At the DFT (PBE) level, GeSi2N4 (space group R3m) (-3% uniaxial strain along [0001]) (remark: without LO-TO splitting) shows a top optical phonon of 941 cm-1.
At the PET-MAD-S 1.6 (machine-learned potential) level, Cd2PCl (space group P3m1, no. 156) (remark: without LO-TO splitting) shows a top optical phonon of 311 cm-1.
At the rev-vdW-DF2 level, BAs (space group P63/mmc) (+3% uniaxial strain along [11-20]) (remark: without LO-TO splitting) shows a top optical phonon of 797 cm-1. As measured, unstrained BAs (zinc blende, F-43m) has a highest zone-centre phonon of 698 cm⁻¹ (single crystal, 294 K, Raman spectroscopy).
At the GFN1-xTB (tight binding) level, a sheet of NbSe2 (remark: without LO-TO splitting) shows a top optical phonon of 267 cm-1.
At the DFT (PBEsol) level, wurtzite GaAs (space group P63mc, no. 186) (on the lattice of AlAs) (remark: without LO-TO splitting) shows a top optical phonon of 261 cm-1. In the lab, GaAs (P63mc) shows a highest zone-centre phonon of 267 cm⁻¹ (nanostructure, Raman scattering at room temperature).
According to EAM (force field), TiCu (space group P-6m2) (remark: doubtful: it relaxed to a cell whose proportions differ from the given one's by over 8%; without LO-TO splitting) has a top optical phonon of 282 cm-1.
According to DFT (PBEsol), PtPbSi (space group F-43m) (remark: without LO-TO splitting) has a top optical phonon of 176 cm-1.
At the SevenNet-0 (machine-learned potential) level, zinc-blende GaSb (remark: without LO-TO splitting) shows a top optical phonon of 182 cm-1. In experiments on GaSb (F-43m), the highest zone-centre phonon is 225.6 cm⁻¹ (zinc blende, Raman scattering).
According to MACE-MPA-0 (machine-learned potential), BaAg5 (space group P6/mmm, no. 191) (remark: without LO-TO splitting) has a top optical phonon of 140 cm-1.
At the r²SCAN+D3(BJ) level, BiTeCl (space group P63mc, no. 186) (+0.75% uniaxial strain along [0001]) (remark: without LO-TO splitting) shows a top optical phonon of 196 cm-1.
According to DFT (PBE), HfSiO4 (space group I-4m2, no. 119) (remark: without LO-TO splitting) has a top optical phonon of 781 cm-1. Experimentally, HfSiO4 (I41/amd) has a highest zone-centre phonon of 1022 cm⁻¹ (powder, Raman spectroscopy).
At the DFT (PBEsol) level, ordered HgS0.5Se0.5 (space group R3m, no. 160) (on the lattice of Cd2SSe) (remark: without LO-TO splitting) shows a top optical phonon of 254 cm-1.
According to PET-MAD-S 1.6 (machine-learned potential), Sc2InBN4 (space group P2/m) (remark: without LO-TO splitting) has a top optical phonon of 1564 cm-1.
According to PET-OMAD-S (machine-learned potential), ordered Si0.5Ge0.5 (space group Imm2, no. 44) (-2.25% biaxial strain in the (100) plane) (remark: without LO-TO splitting) has a top optical phonon of 499 cm-1. In the lab, Si0.5Ge0.5 (diamond-type random alloy, Fd-3m) shows a highest zone-centre phonon of 490 cm⁻¹ (film, 300 K, Raman scattering).
At the PET-OMAD-S (machine-learned potential) level, LaC2 (space group I4/mmm, no. 139) (on the lattice of YC2) (remark: without LO-TO splitting) shows a top optical phonon of 1701 cm-1.
According to GFN1-xTB (tight binding), Ga5InN6 (space group R3, no. 146) (remark: without LO-TO splitting) has a top optical phonon of 476 cm-1.